Calculated properties

Formula	Space group	Case	Functional	Remark	Ionization potential [eV]	lab value
InBiS	-	Se-on-S substitution in a sheet, 1 out of 12	PBEsol	-	4.72	-
CaTiN2	Pmmn	(100) surface, 5.4 Å film	optB88-vdW	-	3.87	-
SbSeCl	C2/m, No. 12	ultrathin sheet, 1 monolayer	HISS	-	6.74	-
K2PtH4	P42/mnm, No. 136	(100) face, d_slab = 8.3 Å	r²SCAN	-	4.93	-
rutile-type SiO2	-	(101) face, d_slab = 9.0 Å	PBEsol	-	7.03	SiO2 (amorphous): ionisation energy 9.4 eV
TlAt	Fm-3m, No. 225	(001) face, d_slab = 10.5 Å	PBEsol+SOC	-	4.51	-
In2VO5	Cmcm, No. 63	(001) face, d_slab = 15.4 Å	r²SCAN	-	5.29	-
B-Ta2O5	-	(001) face, d_slab = 8.0 Å	SG4	-	8.20	-
GeS	P63mc	sheet, 3 layers	v2-sregTM	doubtful	6.21	GeS (orthorhombic (GeS-type, Pnma)): ionisation energy 5.7 eV (photoemission)
Cs2Pb2STe2	C2/m	(010) surface, 13.1 Å film	HSE06	-	3.44	-
vacancy-ordered double perovskite Rb2PdBr6	-	(110) face, d_slab = 3.6 Å	HSE06	-	7.11	-
AcCN2F	P21/m	(010) surface, 12.3 Å film	PBEsol	-	4.61	-
NaAg2Cl3	I4/mmm, No. 139	(100) face, d_slab = 9.7 Å	HSE06	-	6.29	-
BaCu2HfSe4	I222, No. 23	(010) face, d_slab = 11.5 Å	r²SCAN	-	5.65	-
CaTlI3	P21/m, No. 11	ultrathin sheet, 3L	SOGGA	-	5.79	-
Cs2TeCl4Br2	I4/mmm, No. 139	(101) face, d_slab = 12.2 Å	HSE06	-	6.39	-
TlCl	Fm-3m, No. 225	(001) face, d_slab = 12.7 Å	TM	-	5.47	-
PoGa2Se4	I4/m, No. 87	(100) face, d_slab = 7.5 Å	PBEsol	-	5.52	-
SrHN	I4mm, No. 107	(110) face, d_slab = 15.9 Å	HLE17	-	3.22	-
Ca2MgPAs	Cmc21, No. 36	(100) face, d_slab = 8.4 Å	OFR2	-	3.75	-
VPt3S4Se4	Pm, No. 6	ultrathin sheet, 2L	vdW-DF	doubtful	5.36	-
BaReF6	R-3m, No. 166	(11-20) face, d_slab = 3.7 Å	HSE06	-	6.64	-
Cs2PbCl2Br2	I4/mmm	(100) surface, 11.2 Å film	LDA	-	5.58	-
ordered ZnSe0.5Te0.5	Cm, No. 8	(010) face, d_slab = 10.4 Å	PBEsol	-	5.38	-
BaO3	Aea2, No. 41	(010) face, d_slab = 7.1 Å	optB88-vdW	-	4.70	-
AlP	P42/mnm	(001) surface, 15.6 Å film	WC	-	5.55	-
CeS2	P4/nmm	(100) surface, 16.0 Å film	BEEF-vdW	-	6.62	-
LaTaO4	I41/a, No. 88	(001) face, d_slab = 11.5 Å	HSE06	-	7.92	-
Cs2AgVS4	Fddd, No. 70	(010) face, d_slab = 13.9 Å	PBEsol	-	4.45	-
Cs2InBiI6	R-3, No. 148	(10-10) face, d_slab = 5.1 Å	LDA	-	5.39	-
TaO2I	Cmcm	sheet, 1 layer	TASK	-	5.83	-
ordered PbSe0.4Te0.6	R-3m, No. 166	(11-20) face, d_slab = 6.7 Å	r²SCAN	-	4.56	-